Calculated properties

Co5Pd4Ni in P3m1 (-1% uniaxial strain along [1-100]) was studied in PET-OMat-S (machine-learned potential), where its mean atomic volume equals 12.8 Å3/atom.
Zn2MgCl6 in No. 12 (-2.25% biaxial strain in the (001) plane) was studied in vdW-DF-cx, where its calculated electronic band gap equals 4.78 eV.
CdNiPt4 in No. 123 was studied in MS-B86bl, where its electronic density of states near the Fermi level (within about 0.2 eV) equals 0.621 states/eV per atom and its largest local spin magnetic moment μ_spin equals 1.006 Bohr magnetons.
Within DFT-r2SCAN, PbInRh4La4 in No. 12 is found to have an enthalpy of formation of -0.76 eV/atom.
Within WC, Pb2LaNaO6 in No. 123 is found to have an electronic density of states near the Fermi level (within about 0.2 eV) of 0.208 states/eV per atom.
WY6O12 in No. 148 was studied in DFT-r2SCAN, where its unit cell dimension a equals 9.769 angstrom, its lattice parameter c equals 9.328 angstrom, its ρ equals 5.875 g/cc and its average nearest-neighbor distance equals 2.096 angstrom. Experiment gives WY6O12 (R-3) a = 9.755, c = 9.313 Å (powder X-ray diffraction). Experiment gives WY6O12 (Fm-3m) a density of 6000 kg/m³.
CdPb2S2Se in No. 12 was studied in AM05, where its average electron effective mass equals 0.18 m₀.
C3H3IN2O3 in No. 11 (at 3 GPa) was studied in r2SCANh, where its calculated lowest direct band-gap energy E_dir equals 3.267 eV.
HfOSe in No. 129 (-0.75% biaxial strain in the (110) plane) was studied in DFT-HSE06, where its unit cell dimension a equals 3.607 angstrom, its lattice parameter c equals 6.590 angstrom, its ρ equals 10.59 g/cc, its average nearest-neighbor distance equals 2.388 angstrom, its shortest bond length from Se to its first coordination sphere equals 2.815 angstrom and its distance from Se to its farthest first-shell neighbor equals 3.087 angstrom.
InAlAu10Mn2 in No. 139 (no spin) was studied in DFT (LDA), where its electronic density of states near the Fermi level (within about 0.4 eV) equals 1.341 states/eV per atom.
AgCrHf2 in No. 123 was studied in MACE-MPA-0 (machine-learned potential) (remark: without LO-TO splitting), where its highest optical phonon frequency at Γ equals 204 cm-1.
ZrSe3 in No. 11 was studied in HSE06+D3, where its shortest bond length from Zr to its first coordination sphere equals 2.723 angstrom and its distance from Zr to its farthest first-shell neighbor equals 2.870 angstrom.
Al3GaIn3P7 in No. 160 was studied in evGW0@r2SCAN, where its calculated lowest direct band-gap energy E_dir equals 2.191 eV.
Hf4Si2CN in No. 164 was studied in DFT-HSE06, where its elastic tensor component C33 equals 334.2 GPa, its elastic tensor component C44 equals 149.0 GPa, its Poisson's ratio (Voigt–Reuss–Hill average) equals 0.241, its aggregate compressional wave velocity VP equals 5.522 km s⁻¹, its polycrystalline transverse sound velocity equals 3.225 km s⁻¹ and its θD from the mean sound velocity equals 430.9 K.
Within LMBJ, CaZnCdSO6 in R3 (remark: doubtful: the cells may differ in a second way, such as a distortion that only some of them made, so their differences needn't come from the stated change) is found to have a calculated electronic band gap of 4.58 eV.
Within EAM (force field), Zr3PdNiCuAl3 in P-6 (+0.75% biaxial strain in the (11-20) plane) is found to have an energy difference ΔE with respect to the unstrained lattice of 0.460 meV atom⁻¹ and a mean biaxial stress (tension positive) of 0.562 GPa.
HfAu4Zn in F-43m was studied in vdW-DF-C09, where its enthalpy of formation equals 0.02 eV/atom.
Within DFT-PBEsol, NiPt2Fe in No. 123 is found to have a magnetic moment per atom of 1.17 μ_B/atom.
Within DFT-PBEsol, ZnRuMn2C in No. 123 (remark: not the ground state) is found to have a frequency of the lowest Γ-point optical mode (negative values denote imaginary frequencies) of 81.54 cm-1.
Within DFT-PBEsol, Mg4CsN2As in No. 123 is found to have a median of the energy distribution of optical transitions of 3.900 eV.
LaYNa2Te4 in No. 10 was studied in DFT-HSE06, where its calculated electronic band gap equals 1.96 eV.
Within DFT-HSE06, MgRu2CoC in P4/mmm is found to have an elastic tensor component C33 of 420.2 GPa, an elastic tensor component C44 of 127.6 GPa, a Poisson's ratio (Voigt–Reuss–Hill average) of 0.248, an aggregate compressional wave velocity VP of 7.310 km s⁻¹, a polycrystalline transverse sound velocity of 4.231 km s⁻¹ and a θD from the mean sound velocity of 611.3 K.
Within HSE12, C3H9IGe in No. 11 (on the lattice of C3H9ISn) is found to have a calculated electronic band gap of 5.51 eV.
Within DFT-PBEsol, AgIn2Sb in No. 38 is found to have a Fermi velocity averaged over the Fermi surface of 5.781 10⁵ m/s.
Pt2SnHfS8 in No. 12 was studied in DFT-r2SCAN, where its relative energy taking the C2/m atomic ordering with 67% unlike-species pairs as zero equals 0.070 meV atom⁻¹.
V3Se2Te4 in No. 156 (no spin) was studied in DFT (LDA), where its calculated electronic band gap equals 0.00 eV.
Within DFT-HSE06, GaAlNi2Ir2Ca4 in No. 5 is found to have an electronic density of states near the Fermi level (within about 0.2 eV) of 0.412 states/eV per atom.
Within DFT-HSE06, Al3N2P in Cmc21 (remark: doubtful) is found to have a hole conductivity effective mass (directional harmonic mean) of 0.949 m₀.
Within HISS, ScPtCo2 in P4/mmm (spins up-down-up-down) is found to have an electronic density of states near the Fermi level (within about 0.4 eV) of 0.262 states/eV per atom and a largest local spin magnetic moment μ_spin of 1.659 Bohr magnetons.
Within MS-PBEl, ordered Ti0.5Zr0.5N in No. 187 is found to have a calculated electronic band gap of 0.00 eV.
Within DFT-r2SCAN, ZnNaRbS2 in No. 15 is found to have a hole conductivity effective mass (directional harmonic mean) of 0.996 m₀.
Within HSEsol, C4H9N7 in No. 11 (at 8 GPa) is found to have an average electron effective mass of 2.15 m₀.